Calculated properties

When tetragonal ZnSc2SnN4 (I-4) is calculated with hybrid DFT (HSE06), the computed energy band gap is 3.36 eV.

When wurtzite ZnO (P6_3mc) (uniaxial strain ε = +1% along [1-100]) is calculated with hybrid DFT (HSE06), the computed energy band gap is 2.34 eV. In the lab, unstrained ZnO (wurtzite, P63mc) shows a band gap of 3.37 eV (bulk).

We ran hybrid DFT (HSE06) on tetragonal MoRh2Zn (I4/mmm) (in the unit cell of TaRh2Zn) and found that its computed energy band gap is 0.00 eV.

When triclinic TaVS5 (P-1) is calculated with TASK, the computed energy band gap is 0.00 eV.

When InGaAl2P3Sb (Cm) is calculated with hybrid DFT (HSE06), the computed energy band gap is 1.57 eV.

We ran SCAN on 2H-SiC (applied [1-100]–[0001] shear of +4.5%) and found that its computed energy band gap is 2.52 eV. In the lab, unstrained SiC (2H, P63mc) shows a band gap of 3.2 eV.

We ran hybrid DFT (HSE06) on CaSnO3 (Pnma) and found that its computed energy band gap is 4.19 eV. Measurements on it find an optical gap of 4.44 eV (perovskite).

When tetragonal SrRuP (P4/nmm) is calculated with SCAN, the computed energy band gap is 0.00 eV.

We ran hybrid DFT (HSE06) on trigonal CdZn5Se6 (P3m1) (in the unit cell of MgZn5Se6) and found that its computed energy band gap is 2.06 eV. Experiment gives unstrained CdZn5Se6 (alloy, F-43m) a band gap of 2.43 eV (295 K, free-exciton photoluminescence).

We ran hybrid DFT (HSE06) on monoclinic Na2YBiSe4 (P2/m) and found that its computed energy band gap is 2.29 eV.

When cubic ordered K0.5Na0.5TaO3 (Fm-3m) (under biaxial strain of -1.5% in the (001) plane) is calculated with DFT (r2SCAN), the computed energy band gap is 2.72 eV.

We ran vdW-DF-cx on cubic IrAu3 (Pm-3m) (in the unit cell of IrPd3) and found that its computed energy band gap is 0.00 eV.

We ran DFT (PBEsol) on Cd2STe (Pmn21) (at 0.5 GPa) and found that its computed energy band gap is 0.34 eV.

When delafossite AgGaO2 (R-3m) (uniaxial strain ε = +2% along [11-20]) is calculated with DD-r2SCANH, the computed energy band gap is 2.46 eV. Experiment gives unstrained AgGaO2 (3-layer polytype, R-3m) a band gap of 2.5 eV (powder, diffuse reflectance).

When trigonal Rb2PdF6 (P-3m1) is calculated with hybrid DFT (HSE06), the computed energy band gap is 4.65 eV.

When tetragonal CuInGa4Te8 (P-42m) is calculated with DFT (LDA), the computed energy band gap is 0.18 eV.

When Zr2TaNbGe2 (Immm) is calculated with DFT (r2SCAN), the computed energy band gap is 0.00 eV.

We ran B1WC on MoO3 (P63) (+2.4% biaxial strain in the (10-10) plane, other dimensions held) and found that its computed energy band gap is 3.56 eV. Experiment gives unstrained MoO3 (orthorhombic layered, Pnma) a band gap of 3.0 eV.

When NaAg3SiSe4 (P-43m) (on the lattice of NaAg3TiSe4) is calculated with hybrid DFT (HSE06), the computed energy band gap is 1.35 eV.

We ran HISS on hexagonal Ni3In2Ge (P6/mmm) (in the unit cell of Ni3In2Sn) and found that its computed energy band gap is 0.00 eV.

When monoclinic BaNi2Ga2 (C2/m) is calculated with hybrid DFT (HSE06), the computed energy band gap is 0.00 eV.

We ran GW (G0W0@r2SCAN) on Cd5ZnSe6 (P3m1) (on the lattice of Cd5ZnS6) and found that its computed energy band gap is 1.85 eV.

We ran hybrid DFT (HSE06) on monoclinic CuAgB2S2Se2 (C2) (under biaxial strain of +0.8% in the (010) plane) and found that its computed energy band gap is 2.61 eV.

When rhombohedral Li2RuBr6 (R-3) is calculated with optB88-vdW, the computed energy band gap is 0.00 eV.

When tetragonal Al3Cu2 (I4/mmm) (at a pressure of 4 GPa) is calculated with hybrid DFT (HSE06), the computed energy band gap is 0.00 eV.

When rhombohedral Pb4ZnS2Te3 (R3m) is calculated with DFT (r2SCAN), the computed energy band gap is 0.98 eV.

When CaGeO3 perovskite (Pnma) (uniaxial strain ε = -0.5% along [001]) is calculated with DFT (r2SCAN), the computed energy band gap is 2.90 eV.

We ran hybrid DFT (HSE06) on hexagonal LiSrP (P6_3/mmc) and found that its computed energy band gap is 2.07 eV.

When trigonal Pt3Ge2 (P-3m1) (in the unit cell of Rh3Ge2) is calculated with hybrid DFT (HSE06), the computed energy band gap is 0.00 eV.

When rhombohedral CaAgSCl (R3m) is calculated with DD-PBE0, the computed energy band gap is 3.38 eV.

We ran DFT (LDA) on Ruddlesden–Popper Sr3Ti2O7 (I4/mmm) (under biaxial strain of +1.6% in the (001) plane) and found that its computed energy band gap is 1.76 eV. Measurements on unstrained Sr3Ti2O7 (I4/mmm) find a band gap of 3.22 eV (powder, photoelectrochemical photocurrent spectrum).

We ran hybrid DFT (HSE06) on tetragonal BaCo2GeP (I4mm) and found that its computed energy band gap is 0.00 eV.